AuN2SbTi4 (P-6m2), substitutional Sn on the Sb site, 1 in 4 by DFT (PBEsol) => substitution energy -0.3 eV
C4Mo3W (Pmn2_1), neutral antisite Mo on the W sublattice, 32-atom cell by DFT (PBEsol) => density of states within about 0.4 eV of the Fermi level 0.214 states/eV per atom
CaCu2O4 (Pmna), substitutional S on the O site (site 1 of 2), 12.5% S by hybrid DFT (HSE06) => lattice constant a 5.375 Å, lattice constant b 4.693 Å, lattice constant c 7.736 Å, mean distance from the doped site to its 2 nearest neighbours 2.088 Å, change in volume per atom 13.30 %
MgZn2S2Se (Imm2) by hybrid DFT (HSE06) => lattice constant a 3.943 Å, lattice constant b 3.961 Å, lattice constant c 16.84 Å, density 3.764 g/cm³, mean distance to the nearest neighbour 2.397 Å, shortest distance between two atoms 2.370 Å
LaRhGa3 (I4mm) by PET-OMAD-S (machine-learned potential) (remark: without LO-TO splitting) => highest zone-center phonon frequency 237 cm-1
tetragonal BaTiO3 (P4mm) by rigid-ion Morse (force field) (remark: doubtful) => shear modulus (Hill average) 87.75 GPa, Young's modulus (Hill average) 223.2 GPa, elastic constant C11 227.5 GPa, elastic constant C12 130.5 GPa, elastic constant C44 130.5 GPa, Poisson's ratio (Hill average) 0.272; vs lab value: shear modulus = 67 GPa (tetragonal, polycrystal, 293 K, isotropic average from single-crystal data), Young's modulus = 110 GPa (298 K, poled ceramic), C11 = 275 GPa, C12 = 128 GPa (tetragonal, single crystal, constant electric field), C44 = 61.1 GPa, Poisson's ratio = 0.325 (298 K)
In2Pt5 (Cccm), (010) slab, 12.2 Å film by DFT (PBEsol) => surface energy 1.9 J/m2
CrH6K3 (Fm-3m), (110) slab, 5.9 Å film by hybrid DFT (HSE06) => surface energy 0.3 J/m2
double perovskite AlCa2O6Ta, (010) slab, 5.4 Å film by hybrid DFT (HSE06) => electron affinity 1.4 eV
LiNbFeSn (F-43m), (110) surface, 6.5 Å film by DFT (r2SCAN) => surface energy 1.4 J/m2
Nb2STe7W2 (P3m1), neutral Li in an interstitial position, 36-atom cell by r2SCAN+rVV10 => density of states within about 0.4 eV of the Fermi level 0.422 states/eV per atom
A15 SnV3 (Pm-3n), substitutional Rh on the Sn site, 12.5% Rh by DFT (r2SCAN) => density of states within about 0.4 eV of the Fermi level 1.163 states/eV per atom